compound & symmetry & system & functional & remark & result & measured \\
\hline
NaLaSn$_{2}$O$_{6}$ & P4/mmm, tetragonal & - & PBE & - & volume 13.6 Å³ per atom & - \\
Ga$_{4}$N$_{2}$PAs & P3m1, trigonal & - & PW91 & - & density of states within about 0.2 eV of the Fermi level 0.072 states/eV per atom & - \\
alpha-Ga & - & under biaxial strain of -3% in the (001) plane & PBEsol & - & lowest optical phonon at the zone centre (negative if imaginary) 87.38 cm⁻¹ & - \\
W$_{2}$Mo$_{2}$S$_{5}$Se$_{3}$ & P3m1, trigonal & under biaxial strain of +1.2% in the (0001) plane & r2SCAN+D3(BJ) & - & energy relative to the unstrained cell 4.560 meV/atom; mean in-plane stress, positive in tension 3.166 GPa & - \\
Co$_{3}$Ni$_{3}$Cd$_{2}$C$_{2}$ & P4mm, tetragonal & under biaxial strain of +0.5% in the (110) plane & PBE & - & magnetic moment 0.10 μB per atom & - \\
A15 Nb$_{3}$Au & - & under uniaxial strain of -3% in the [111] direction & PBEsol & - & volume 17.2 Å³ per atom & unstrained Nb3Au (Pm-3n): volume 17.73 Å³/atom (diffraction) \\
SrAl2HfO6 & R32 & - & PBEsol & doubtful & hole mass (harmonic mean over directions) 1.064 m_e & - \\
WMoS4 & - & sheet, +2% uniaxial strain in its plane, at right angles to a shortest lattice vector & PBEsol & - & electron effective mass 0.38 electron masses & - \\
ReSTe & R3m, rhombohedral & - & PBE+D3(BJ) & - & volume 19.7 Å³ per atom & ReSTe (F-43m): volume 21.19 Å³/atom (diffraction) \\
In$_{2}$GaAs$_{3}$ & I$\bar{4}$m2, tetragonal & - & PET-OMAD-S (machine-learned potential) & - & lowest optical phonon at the zone centre (negative if imaginary) 50.33 cm⁻¹ & - \\
GaAlSb$_{2}$ & P$\bar{4}$m2, tetragonal & pressure: 1 GPa & PBE & without LO-TO splitting & highest zone-center phonon 322 cm⁻¹ & - \\
In2SeS & P3m1 & at 3 GPa & PBE+D3(BJ) & without LO-TO splitting & highest zone-center phonon 292 cm⁻¹ & - \\
hcp Ag & P6$_{3}$/mmc, hexagonal & - & PBEsol & - & density of states within about 0.2 eV of the Fermi level 0.297 states/eV per atom; Drude plasma energy (mean over directions) 8.980 eV; Drude plasma energy (in the basal plane) 8.970 eV; Drude plasma energy (along c) 9.000 eV; resistivity times mean free path, ρλ (mean over directions) 8.590 10⁻¹⁶ Ω m²; resistivity times mean free path, ρλ (in the basal plane) 8.431 10⁻¹⁶ Ω m² & Ag (Fm-3m): plasma energy 9.1 eV (Drude, interband term separate), plasma energy 9.1 eV (Drude model parameter), plasma energy 8.9 eV (Drude fit to optical data) \\
AlZn & Pmma, orthorhombic & - & PBE & doubtful & mean Fermi velocity 12.60 10⁵ m/s & - \\
Ge$_{3}$CoAs$_{3}$ & P2$_{1}$, monoclinic & - & PBE & - & largest spin moment on one atom 0.000 μB & - \\
Al$_{2}$TaNbO$_{8}$ & Cm, monoclinic & under biaxial strain of -2% in the (010) plane & PBE & - & calculated smallest direct gap 3.911 eV & - \\
2H-CuGaO2 & P63/mmc & +2% biaxial strain in the (0001) plane, other dimensions held & PBE & doubtful & mean electronic relative permittivity 5.763; long-wavelength refractive index (mean over directions) 2.401 & - \\
tetragonal LaVO4 & I41/amd & +3% biaxial strain in the (100) plane, other dimensions held & PET-OMat-S (machine-learned potential) & - & energy relative to the unstrained cell 23.00 meV/atom; mean in-plane stress, positive in tension 7.210 GPa & - \\
CdHgAsBr & R3m, rhombohedral & under uniaxial strain of -1.2% in the [0001] direction & PBE & - & energy relative to the unstrained cell 0.646 meV/atom; uniaxial stress, positive in tension -0.491 GPa & - \\
TiTaNbAl$_{9}$ & Fmm2, orthorhombic & shear strain of +4.5% between the [001] and [010] directions & WC & - & density of states within about 0.4 eV of the Fermi level 0.272 states/eV per atom & - \\
chalcopyrite CdGeAs$_{2}$ & - & under biaxial strain of -0.75% in the (001) plane & r2SCAN & - & lattice constant a 5.940 Å; lattice constant c 11.41 Å; density 5.527 g/cm³; mean distance to the nearest neighbour 2.493 Å; shortest distance from As to its first shell of neighbours 2.444 Å; longest distance from As to its first shell of neighbours 2.640 Å & unstrained CdGeAs2 (chalcopyrite, I-42d): density 5.6 g/cm³ (298 K, crystalline); unstrained CdGeAs2 (tetragonal, I-42d): a = 5.943, c = 11.217 Å \\
ErRh3C & Pm-3m & - & SevenNet-l3i5 (machine-learned potential) & without LO-TO splitting & highest zone-center phonon 317 cm⁻¹ & - \\
hexagonal close-packed Re & - & pressure: 5 GPa & r2SCAN & - & volume 14.5 Å³ per atom & Re (P63/mmc) at ambient pressure: volume 14.71 Å³/atom (diffraction) \\
Pb$_{5}$STe$_{4}$ & I4/mmm, tetragonal & - & AM05 & - & calculated smallest direct gap 0.455 eV & - \\